Cd₃SSeTe (010) [Cm], 8.8 Å film / PBE / E_surf: 0.24 J m⁻²
SnGeSe2, sheet / PBEsol (remark: doubtful) / valence band maximum below the vacuum level: 4.18 eV
BiSbSeTe₂ [R3m], freestanding sheet, 3 layers / HSE06@PBE / calculated smallest direct gap: 0.501 eV
Si3CGe2 [Imm2], (100) surface, 7.2 Å film / PBEsol / E_vac − E_F: 4.82 eV
CaBe₂As₂ (11-20) [P-3m1], 11.4 Å film / LDA / CBM depth below vacuum: 3.14 eV
BiNbC2 [R3m], sheet, 4 layers / PET-OMat-S+D3(BJ) (machine-learned potential) / cleaving energy: 0.57 J m⁻²
SiGeC2 [P-4m2] / HSE06@PBE / calculated band gap: 2.34 eV
PtPdSi₂ (010) [Pmc2₁], 18.2 Å film / PBE / E_surf: 1.88 J m⁻²
Ga2TeSe [R3m], sheet, 4 layers / HSE06@PBE / calculated band gap: 0.94 eV [measured: GaTe0.5Se0.5 (alloy, monoclinic, C2/m): band gap = 1.8 eV (nanostructure, photoluminescence)]
HfNb₂TiC₄ (010) [C2/m], 6.3 Å film / r2SCAN / electronic DOS in a window of about ±0.2 eV centered on the Fermi energy: 0.458 states/eV per atom
Ti₂WGe₆ [C222] / PBEsol / mean atomic volume: 15.2 Å3/atom
In₆Te₃SeS₂, freestanding sheet / LAK (remark: doubtful: it includes the strain energy of another functional's geometry) / mixing energy relative to isostructural In₂TeSe and In₂TeS sheets: -1.415 meV/atom
zinc-blende SiGe (110), 9.9 Å film, hydrogen-capped / SCAN / calculated smallest direct gap: 1.376 eV
TaSSe [P6₃mc] / LDA / electronic DOS in a window of about ±0.2 eV centered on the Fermi energy: 0.810 states/eV per atom
WMo₂Si₆ [C222] / SevenNet-0 (machine-learned potential) (remark: without LO-TO splitting) / highest optical phonon frequency at Γ: 335 cm-1
Co₂CuAl [C2/c] / PBEsol / mean atomic volume: 11.3 Å3/atom
niningerite (MgS), As at the S position (As(S)), 1 in 27 / HSE06 / total magnetization of the cell: 1 Bohr magnetons / highest spin moment of any atom: 0.309 Bohr magnetons
BaCdSbF (100) [P4/nmm], 7.0 Å film / PBE+D3(BJ) / valence band maximum below the vacuum level: 3.23 eV
PdAuSn8 [C222], (010) surface, 11.5 Å film / r2SCAN / E_vac − E_F: 4.14 eV
zinc-blende BP (110), 9.6 Å film / HSE06 / calculated smallest direct gap: 2.378 eV [measured: BP (F-43m): smallest direct gap = 4.25 eV (film, photo- and electroreflectance)]
PdNi (11-20) [R-3m], 8.0 Å film / LDA / E_vac − E_F: 4.83 eV
ZnSnSb₂, (110) surface slab, about 9 Å thick / PBEsol / valence band maximum below the vacuum level: 4.51 eV
MgCdSe₂ [P3m1] / TASK / calculated largest energy gap near the Fermi level: 2.875 eV / calculated HOMO-LUMO gap: 2.875 eV
HfSiO4 [I41/amd] / PBE / direction-averaged hole mass m_h (harmonic mean): 2.399 m₀